Q: What does G0W0 with spin-orbit coupling give for Ga<sub>2</sub>Si<sub>2</sub>O<sub>7</sub> (No. 14)?
A: The computed energy gap is 7.2 eV.

Q: What does the study of a defect (r2SCAN+rVV10, against HSE06's band edges) give for F substituting for Se in orthorhombic silicon(IV) selenide?
A: The E<sub>f</sub>(defect) at E<sub>F</sub> = (E<sub>V</sub> + E<sub>C</sub>)/2 for the most favorable chemical potentials is 1.72 eV.

Task: estimate the r²SCAN result for Ag<sub>32</sub>ZrSc<sub>31</sub> (No. 229).
Answer: heat of formation -0.3 eV per atom

Task: estimate the r²SCAN result for Al<sub>3</sub>AuTa<sub>2</sub>(11-20) surface (No. 194).
Answer: E<sub>vac</sub> − E<sub>F</sub> 4.5 eV

When AgInSe2 (I-42d) is measured, the volume is 27.27 Å³/atom (diffraction).
Q: What does r²SCAN give for chalcopyrite AISe (No. 122)?
A: The cell volume per atom is 28 Å³/atom.

Q: What does r²SCAN give for IrMg<sub>3</sub>O<sub>6</sub>(10-17) surface (No. 146) (remark: may be polar)?
A: The surface energy per unit area is 1.3 J/m^2.

Task: estimate the r²SCAN result for Ir<sub>4</sub>Ni (No. 87).
Answer: density 20.23 g/cm^3, energy above the convex hull of competing phases 16 meV per atom, cohesive energy per atom 6.62 eV per atom and N(E<sub>F</sub>) 1.01 per eV per atom

Q: What does r2SCAN+rVV10 give for La2N (R-3m)?
A: The interlayer slip barrier per unit area is 2.98 meV Å⁻² and the interlayer sliding barrier (at the harder gap if there are two) is 2.98 meV Å⁻².

Q: What does r2SCAN+rVV10 give for the (101) surface of TiTe3 (P21/m)?
A: The E<sub>vac</sub> − E<sub>F</sub> is 4.7 eV.

Q: What does RPBE give for Sc<sub>3</sub>SbTe<sub>2</sub> (No. 71)?
A: The energy of hydrogen adsorption with the revised Perdew–Burke–Ernzerhof (RPBE) functional is 0.19 eV.

Task: estimate the r²SCAN result for MoSi2-type Al<sub>2</sub>Fe (non-spin-polarized).
Answer: density 4.88 g/cm^3 and cohesive energy per atom 4.20 eV per atom

Task: estimate the r²SCAN result for the (100) surface of ZrTiIr (Imma).
Answer: surface energy per unit area 2.3 J/m^2

Q: What does DD-r2SCANH with spin-orbit coupling give for In<sub>2</sub>HgSe<sub>3</sub> (No. 51)?
A: The DD-r2SCANH minimum direct gap minus fundamental gap is 0.01 eV.

Q: What does DD-RSH-CAM with spin-orbit coupling give for ordered AgIn<sub>0.5</sub>Ga<sub>0.5</sub>TeSe (No. 5)?
A: The computed excess of the smallest direct bandgap over the fundamental bandgap at the DD-RSH-CAM level is 0.00 eV.

Q: What does r²SCAN give for Y<sub>3</sub>SbO<sub>6</sub> (No. 146)?
A: The cell volume per atom is 15 Å³/atom.

Task: estimate the derived from HSE06, and from the study of self-trapping (r2SCAN, with the carrier's self-interaction removed), with any spin-orbit correction result for erbium(III) selenite (No. 2) (remark: 4f levels left out).
Answer: computed energy gap, corrected for any spin-orbit coupling, minus the depth of the self-trapped hole (STH) state measured from the VBM 3.27 eV